Computed values

LaSb3S6 (P21/m) | DFT-r2SCAN | E_form -0.86 eV per atom
Ca7HgMo8O32 (I-4) | r2SCANh | E_form -2.58 eV per atom
hexagonal In2P2Ra (P63/mmc, No. 194) | DFT-HSE06 | E_form -0.62 eV per atom
orthorhombic Nd2Si4Th (Immm, No. 71) | DFT-r2SCAN | E_form -0.77 eV per atom
tetragonal BiGa2Sm5 (I4/mcm, No. 140) | DFT-r2SCAN | E_form -0.70 eV per atom
double perovskite Ba2NiO6Os | DFT-r2SCAN | E_form -2.06 eV per atom
rhombohedral S3SbSc (R-3m, No. 166) | r2SCAN+D4 | E_form -1.18 eV per atom
tetragonal Ta2Te (P4/nmm, No. 129) | r2SCAN+D4 | E_form -0.26 eV per atom
tetragonal Be3Cd4P16PdSn8 (I-4, No. 82) | DFT-r2SCAN | E_form -0.17 eV per atom
hexagonal As2CoTi6 (P-62m, No. 189) | DFT-r2SCAN | E_form -0.72 eV per atom
monoclinic MoSb2 (C2/m, No. 12) | DFT-r2SCAN | E_form 0.01 eV per atom
monoclinic GeTb5Te5 (C2/m, No. 12) | DFT-r2SCAN | E_form -1.61 eV per atom
orthorhombic Cs2LiPSe4 (Fddd, No. 70) | DFT-r2SCAN | E_form -1.03 eV per atom
monoclinic Al15GaSe8Si8 (C2, No. 5) | r2SCANh | E_form -0.39 eV per atom
tetragonal ordered Cs0.5Li0.5Cl (P4/nmm, No. 129) | DFT-r2SCAN | E_form -2.17 eV per atom
orthorhombic Hf3N4Sc (Cmmm, No. 65) | DFT-r2SCAN | E_form -2.01 eV per atom
cubic N7OTi8 (Fm-3m, No. 225) | DFT-r2SCAN | E_form -2.05 eV per atom
tetragonal Cu16Fe7ScSe32Sn8 (I-42m, No. 121) | DFT-r2SCAN | E_form -0.40 eV per atom
rhombohedral FePt (R-3m, No. 166) | DFT-r2SCAN | E_form -0.19 eV per atom; vs lab value: FePt (P4/mmm): formation enthalpy -45.9 kJ/mol, or -0.238 eV per atom (give or take 0.02)
tetragonal O4PrTa (I41/amd, No. 141) | DFT-r2SCAN | E_form -3.37 eV per atom
cubic AuBa2Bi (Fm-3m, No. 225) | DFT-r2SCAN | E_form -1.04 eV per atom
Sc2TiCo5B2 (P4/mbm) | DFT-PBEsol | E_form -0.61 eV per atom
RbIn3O5 (Pnma) | DFT-HSE06 | E_form -1.59 eV per atom
tetragonal AlCa2Cu3Ge4 (P-4m2, No. 115) | DFT-r2SCAN | E_form -0.42 eV per atom